Li2WO4-I: theory against experiment

Lattice constant c
- calculated, BEEF-vdW: 9.743 Å
- calculated, r2SCAN+D3: 9.506 Å
- calculated, r2SCAN0: 9.502 Å
- calculated, DFT (PBE): 9.698 Å
- calculated, DFT (PBEsol): 9.57 Å
- calculated, DFT-LDA: 9.379 Å
- calculated, revPBE: 9.855 Å
- calculated, HSEsol: 9.505 Å
- calculated, r2SCANh: 9.533 Å
- calculated, MS2: 9.541 Å
- calculated, r2SCAN meta-GGA: 9.555 Å
- calculated, rVV10: 9.611 Å
- calculated, HSE06 hybrid DFT: 9.598 Å
- calculated, PBE0: 9.592 Å
- lab: 9.616 Å (powder X-ray diffraction)